Measurements on La2O2S (P-3m1) find a volume of 19.70 Å³/atom (diffraction).
Task: estimate the MS2 result for hexagonal La2O2S in P-3m1.
Answer: V/N 20 A^3/atom

When BaTi4O9 (Pmmn) is measured, a = 3.794, b = 14.527, c = 6.293 Å (on the paper's own axes).
Task: estimate the r²SCAN+rVV10 result for barium tetratitanate (BaTi4O9) in Pmmn.
Answer: unit-cell edge length a 3.780 Å, b 14.521 Å and c-axis lattice parameter 6.299 Å

Task: estimate the optB88-vdW result for P12PrRu4 in Im-3 (remark: 4f moments left out).
Answer: net magnetic moment μ 0.0 μB per atom

Task: estimate the revPBE result for Cr5Ge3 in I4/mcm.
Answer: V/N 13 A^3/atom

When LiGaO2 (Pna21) is measured, the volume is 10.75 Å³/atom (diffraction).
Task: estimate the PBE0 result for LiGaO2 in Pna21.
Answer: V/N 11 A^3/atom

Task: estimate the HSE06+D3 result for silicon hexaboride (SiB6) in Pm-3m (remark: D3 may have made this false; from a calculation that gave no moduli).
Answer: elastic stiffness coefficient c11 464 GPa, elastic stiffness coefficient c12 30.0 GPa, elastic stiffness coefficient c13 30.0 GPa, elastic stiffness coefficient c33 464 GPa, elastic stiffness coefficient c44 -11.9 GPa and elastic stiffness coefficient c66 -11.9 GPa

Experimentally, LaScO3 (Pnma) has a band gap of 6.0 eV (onset of optical conductivity).
Task: estimate the PBE0 result for orthorhombic LaScO3 in Pnma.
Answer: calculated minimum direct energy gap 6.63 eV

Q: What does PBE0 give for terbium manganite (TbMnO3) in Pnma (remark: in its own antiferromagnetic order; 4f moments left out)?
A: The net magnetic moment μ is 0.0 μB per atom.